Bi₂AsS (space group R3̄m, No. 166) by HSE (remark: doubtful: it includes the strain energy of another functional's geometry) => ΔE_f 0.00 eV atom⁻¹
MgZr₂Pt₉ (space group P4/mmm, No. 123), biaxially strained by +1% in the (110) plane by PET-MAD-S 1.6 (machine-learned potential) => energy difference ΔE with respect to the unstrained lattice 2.766 meV/atom, avg. in-plane stress (+ = tension) 2.748 GPa
Cd3Zn2S4Se (space group Imm2) by GGA-PBEsol => ΔE_f -0.48 eV atom⁻¹
Mn₂PtPdNi₂ (space group P4/mmm, No. 123), under 2 GPa by PBEsol+SOC => calculated energy gap 0.00 eV
MgHfN₂ (space group P3m1, No. 156) by r2SCAN+D3(BJ)-ATM => calculated energy gap 2.81 eV
CuCoRhF6 (space group P312), spins parallel by r²SCAN => total magnetic moment per atom 0.33 Bohr magnetons per atom
HfZrPdS₆ (space group P1, No. 1), biaxially strained by -1% in the (010) plane by r2SCAN+D3(BJ) => conduction-band effective mass 0.56 mₑ
ordered Cs₁.₅Rb₀.₅Se (space group P4̄m2, No. 115) by HSE => density ρ 3.642 g/cm3, average distance from each atom to its closest neighbor 3.613 Å, length of lattice vector a 5.916 Å, cell length c 8.365 Å, ⟨d_NN⟩ (Se site, 8-fold coordination) 3.623 Å
CdMn₂Rh₃ (space group P4/mmm, No. 123) by r²SCAN => calculated energy gap 0.00 eV
C₆H₄BrNO₃ (space group P2₁/c, No. 14), under 3 GPa by HSE06+D3 => cell volume per atom 10.4 Å³ per atom; vs expt.: C6H4BrNO3 (P21/c) at ambient pressure: volume 12.58 Å³/atom (293 K, diffraction)
W3ZrS6Te2 (space group Imm2), +1% uniaxial strain along [001] by r2SCAN+rVV10 => density of states within about 0.4 eV of the Fermi energy 0.366 states/eV per atom
La₂OsRu₂Ni (space group C2/m, No. 12) by MACE-MPA-0 (machine-learned potential) => cell volume per atom 18.6 Å³ per atom
Co₂IrAl₄ (space group R3̄m, No. 166), using the Co₂NiAl₄ cell parameters by r²SCAN => density of states within about 0.2 eV of the Fermi energy 0.543 states/eV per atom, Hill shear modulus 112.4 GPa, aggregate Young's modulus Y (VRH) 285.9 GPa, C11 386.8 GPa, C12 141.1 GPa, C13 118.5 GPa
YCuAlGa (space group Cmc2₁, No. 36) by r²SCAN => cell volume per atom 17.7 Å³ per atom
TiAlS3 (space group Pnma) by SevenNet-0 (machine-learned potential) => lowest optical phonon frequency at Γ (imaginary shown as negative) -62.80 1/cm
PdAuAg2 (space group P-3m1) by r²SCAN (remark: doubtful: two programs disagree under PBEsol) => density ρ 10.74 g/cm3